According to PBEsol, orthorhombic WAg2Co (space group Cmcm) has a theoretical band-gap energy of 0.00 eV. At the HLE17 level, Cu (+3% uniaxial strain along [001]) shows a theoretical band-gap energy of 0.00 eV. Experiment gives unstrained Cu (Fm-3m) a band gap of 0 eV (a metal, no gap). At the HSE06 level, TlVF8 (space group Amm2) (+2% uniaxial strain along [001], other dimensions held) shows a theoretical band-gap energy of 3.15 eV. At the vdW-DF-cx level, HfZr4Zn (space group P4/mmm) (+1.5% biaxial strain in the (100) plane, other dimensions held) shows a theoretical band-gap energy of 0.00 eV. At the HSE06+D3(BJ) level, monoclinic S (space group P21/c) shows a theoretical band-gap energy of 3.31 eV. As measured, S (Fddd) has a band gap of 2.65 eV (direct). At the WC level, monoclinic FrRbK2Cl4 (space group P2/m) shows a theoretical band-gap energy of 4.64 eV. At the LAK level, cubic NbRuFeIn (space group F-43m) shows a theoretical band-gap energy of 0.52 eV. At the HSE06 level, orthorhombic LuWO4 (space group Cmmm) shows a theoretical band-gap energy of 0.00 eV.